First-principles data

| Crystal | Space group | System | Functional | Remark | Result | experiment |
|---|---|---|---|---|---|---|
| alpha-SnSe | Pnma, No. 62 | sheet, 3 layers | HSE06 | - | calculated band gap Eg 1.24 eV | SnSe (alpha phase, Pnma): band gap = 1.4 eV (few layers, film, 6 layers, 4.2 K, scanning tunneling spectroscopy) |
| (110)-oriented B1 PbSe surface | - | 19.2 Å film | PET-MAD-S 1.6 (machine-learned potential) | - | surface energy γ 0.39 J/m^2 | - |
| (110)-oriented ordered Hf0.5Zr0.5O2 surface | I4_1/a, No. 88 | 3.6 Å film | PBE | - | ionization potential 5.99 eV | - |
| (100)-oriented ZrSiO4 surface | I-4m2, No. 119 | 7.5 Å film | PBE | - | EA 2.72 eV | - |
| (11-20)-oriented CoNiCu surface | P3m1, No. 156 | 5.0 Å film | PBE | - | DOS near EF (about ±0.2 eV) 1.188 states/eV per atom; spin polarization near EF -69.97 %; maximum spin magnetic moment on a single atom 1.880 μB | - |
| Mo2Fe | - | (001) film, about 13 Å thick ({110} on the underlying cubic axes), with Re for the outermost Mo | optB86b-vdW | - | DOS near EF (about ±0.2 eV) 1.035 states/eV per atom; spin polarization near EF -2.46 %; maximum spin magnetic moment on a single atom 2.230 μB | - |
| MgBiSbO6 | P4_2nm, No. 102 | - | r2SCAN+D3(BJ) | - | electron effective mass m* 0.25 m_0 | - |
| ordered W0.25Mo0.75SeTe | Imm2, No. 44 | point defect Mo(Te)^0 (next to 3 Mo), 24-atom cell | rVV10 | doubtful | total spin moment per cell 0.220 μB; maximum spin magnetic moment on a single atom 0.094 μB | - |
| Mg2ZnO3 | - | (10-10) film, about 10 Å thick ({211} on the underlying cubic axes), with Cu for the outermost Mg | PBEsol | - | DOS near EF (about ±0.2 eV) 0.435 states/eV per atom | - |
| InP3O9 | Cc, No. 9 | - | PBE+D3 | - | cell volume per atom 13.0 A^3/atom | volume = 13.12 Å³/atom (diffraction) |
| TiTaRu2 | P4/mmm, No. 123 | point defect Zr(Ti), 1 in 8 | revTPSS | doubtful: it includes the strain energy of another functional's geometry | energy of substitution 0.51 eV | - |
| ordered Hf0.5Zr0.5GeO4 | I-4, No. 82 | point defect Ga(Ge) (site 1 of 2), 1 in 4 | PBE | - | energy of substitution 1.46 eV | - |